DFT results

## Al8C2S7O in Cm, (010)-plane biaxial strain: +0.75%
DFT (r2SCAN) results
volume: 18.8 Å³/atom

## NaReF6 in Fm-3m
SCAN+rVV10 results
volume: 17.3 Å³/atom

## NiCu5 in Cmmm, at 2.5 GPa
HISS results
volume: 11.4 Å³/atom

## V3CAs in Cmcm
N12 results
volume: 11.4 Å³/atom
experiment: volume = 12.21 Å³/atom (diffraction)

## Mg4NiSTe4 in I-4
PET-OMat-S (machine-learned potential) results
volume: 30.1 Å³/atom

## CdHg4S5 in I-4
hybrid DFT (HSE06) results
volume: 26.0 Å³/atom

## phi-AgIn2, +0.75% uniaxial deformation along [001]
DFT (LDA) results
volume: 21.0 Å³/atom
experiment: unstrained AgIn2 (I4/mcm): volume = 22.17 Å³/atom (diffraction)

## HfGeSi2O8 in P3, (0001)-plane biaxial strain: +0.8%
DFT (r2SCAN) results
volume: 18.9 Å³/atom

## In3S4 in C2/m
DFT (r2SCAN) results
volume: 23.1 Å³/atom
experiment: In3S4 (Fd-3m): volume = 22.02 Å³/atom (diffraction)

## Co4N in Pm-3m, +0.75% biaxial strain in the (001) plane
GAM results
volume: 10.7 Å³/atom

## Ba2CoZnN in P4/mmm
hybrid DFT (HSE06) results
volume: 23.6 Å³/atom

## Pb5SnS5Se in Pm, +2% uniaxial deformation along [100]
MS-PBEl results
volume: 27.5 Å³/atom

## C5H6N2O4 in P-1
rVV10 results
volume: 9.3 Å³/atom
experiment: volume = 9.88 Å³/atom (293 K, diffraction)

## InAl2N2As in P3m1
vdW-DF2 results
volume: 17.1 Å³/atom

## MoPdTe4 in P21/c
mBEEF results
volume: 23.4 Å³/atom

## PbGa2Se2Te2 in Cccm
PET-OMAD-S (machine-learned potential) results
volume: 28.4 Å³/atom